Simulation summary

ordered In0.5Ga0.5Cl3 (C2) by evGW@r2SCAN → computed smallest direct gap 7.173 eV, median energy of the optical transitions 12.51 eV
CsCdCoH6 (P312) by LDA → computed smallest direct gap 1.568 eV
C40H24S2 (P-1), at 2 gigapascals by rVV10 → computed smallest direct gap 0.609 eV [expt.: C40H24S2 (P-1): optical gap = 1.81 eV (film, UV-vis absorption onset)]
Cd6S5Se (R3m) by AM05 → computed smallest direct gap 0.753 eV
BaMg2O3 (Immm) by mBJ → computed smallest direct gap 4.898 eV
Sn2Cd3SeTe4 (Cm) by r2SCAN → computed smallest direct gap 1.280 eV
wolframite indium orthoniobate, +2% biaxial strain parallel to (001) by AM05 → computed smallest direct gap 3.174 eV
MgV2O2F8 (C2/m), at 1 GPa by LDA+U → computed smallest direct gap 3.630 eV